Calculated properties

At the SevenNet-0+D3(BJ) (machine-learned potential) level, cinnabar (HgS) (P3221) (+1.5% biaxial strain in the (11-20) plane) shows an atomic volume of 24.4 A^3/atom. As measured, unstrained HgS (P3221) has a volume of 23.55 Å³/atom (diffraction). At the r2SCAN level, LiNa2AgO2 (I4/mmm) shows an atomic volume of 14.5 A^3/atom. At the HSE06 level, orthorhombic Ba$_{2}$HfSSeTe$_{2}$ (Immm) (+0.8% equibiaxial strain in (010)) shows a longest center-to-vertex distance in the S coordination polyhedron of 2.503 Å and an ε$_{⊥}$ (normal to the (010) plane) of -0.384 %. At the PBEsol level, tetragonal MgPb$_{4}$SSe$_{4}$ (I4/m) (-1% equibiaxial strain in (001)) shows an atomic volume of 25.9 A^3/atom. At the PBEsol level, orthorhombic CuSbTe$_{3}$ (Cmc2$_{1}$) shows a D$_{calc}$ of 6.261 g/cm^3, a mean distance to the closest neighbouring atom of 2.676 Å, a length of lattice vector a of 4.303 Å, a lattice parameter b of 19.27 Å, a c lattice constant of 7.271 Å and a mean Sb-site bond distance (CN = 6) of 3.078 Å. According to r2SCAN, orthorhombic CoNi$_{2}$Pt$_{3}$Ta$_{3}$ (Imm2) has an atomic volume of 15.3 A^3/atom. At the r2SCAN+D3(BJ) level, trigonal Se$_{2}$Te$_{4}$Ti$_{3}$ (P$\bar{3}$m1) (keeping the Zr$_{3}$Se$_{2}$Te$_{4}$ lattice) shows an electronic density of states near the Fermi level (within about 0.2 eV) of 0.491 states/eV per atom, a G$_{H}$ of 12.81 GPa, a Hill-averaged Young's modulus of 28.34 GPa, a second-order elastic constant C$_{11}$ of 59.71 GPa, a second-order elastic constant C$_{12}$ of 6.97 GPa and a second-order elastic constant C$_{13}$ of 2.07 GPa. According to r2SCAN, rhombohedral C$_{2}$Hf$_{3}$Zr (R$\bar{3}$m) has an electronic density of states near the Fermi level (within about 0.4 eV) of 0.528 states/eV per atom. At the r2SCAN+D3(BJ) level, rhombohedral BiSbSeTe$_{2}$ (R3m) shows a B$_{0}$ of 32 GPa. According to PBEsol, tetragonal Au$_{2}$Lu$_{3}$Pt (P4/mmm) has an electronic density of states near the Fermi level (within about 0.2 eV) of 0.532 states/eV per atom. According to r2SCAN, trigonal CdCl$_{6}$Sn (P312) has a Debye temperature Θ$_{D}$ from the average sound velocity of 234.0 K. At the PBEsol level, trigonal Mg$_{2}$S$_{2}$TeZn (P3m1) shows an electronic density of states near the Fermi level (within about 0.2 eV) of 0.134 states/eV per atom. At the PET-OMAD-S (machine-learned potential) level, triclinic AsGa$_{3}$Te$_{4}$Zn (P1) (remark: without LO-TO splitting) shows an ω$_{max}$(Γ) of 253 1/cm. According to r2SCAN, rhombohedral MnO$_{2}$Pd (R$\bar{3}$m) has a D$_{calc}$ of 6.926 g/cm^3, a mean distance to the closest neighbouring atom of 1.997 Å, a length of lattice vector a of 2.977 Å, a c lattice constant of 18.12 Å and a mean Mn-site bond distance (CN = 6) of 1.991 Å. At the r2SCANh level, monoclinic N$_{2}$NbTa (Pc) shows a computed minimum direct band gap of 1.306 eV. At the r2SCAN level, orthorhombic BaNi$_{3}$O$_{4}$ (Cmmm) (remark: not the ground state) shows an electronic density of states near the Fermi level (within about 0.2 eV) of 0.445 states/eV per atom, an electron spin polarization in an energy window around E$_{F}$ of -99.48 % and a max. atomic spin moment m$_{s}$ of 1.169 μB.